DFT results

1. CsCl-type LiHg: r2SCAN volume 17.9 Å³/atom; vs lab value: volume = 17.76 Å³/atom (diffraction)
2. orthorhombic AuAs₂ (Pbcn): r2SCAN density 8.44 g/cm³, energy above competing phases 12 meV/atom, cohesive energy 3.08 eV/atom
3. monoclinic Y₃W₂SbO₁₂ (P2): r2SCAN density 6.92 g/cm³, energy above competing phases 38 meV/atom, cohesive energy 6.52 eV/atom
4. hexagonal NaNi₂Te₃ (P6₃/mmc): r2SCAN largest atomic moment 0.65 μB, magnetisation 0.00 T, size of the spin polarisation at Fermi level 0.00 %, lead of parallel spins over the best other order -21.1 meV per magnetic atom
5. orthorhombic RbNaLiAlAs₂ (Pbcm), (100) facet: r2SCAN+rVV10 semilocal ionisation energy 1.63 eV, semilocal electron affinity -0.50 eV
6. hexagonal Au₃Ti₈N₆ (P6₃/mmc): r2SCAN formation energy -1.51 eV/atom
7. triclinic CsSe₃S₃ (P1̄): r2SCAN+rVV10 density 3.62 g/cm³, cohesive energy 2.95 eV/atom
8. cubic Ti(CO₃)₂ (Pa3̄): r2SCAN formation energy -1.98 eV/atom
9. cubic ZnTe (F4̄3m): HSE06+D3 formation energy -0.53 eV/atom; vs lab value: formation enthalpy = -120.5 kJ/mol (zincblende, 298 K)
10. orthorhombic In₁₆SnSe₇S₁₆ (Cmm2), (100) facet: r2SCAN (remark: perhaps lowered by a distortion) surface energy 0.44 J/m2
11. monoclinic AlAsSe (Pm): r2SCAN+rVV10 volume 26.6 Å³/atom
12. monoclinic Si₄B₆O₁₇ (C2): r2SCAN+rVV10 exfoliation energy 5.0 meV/Å²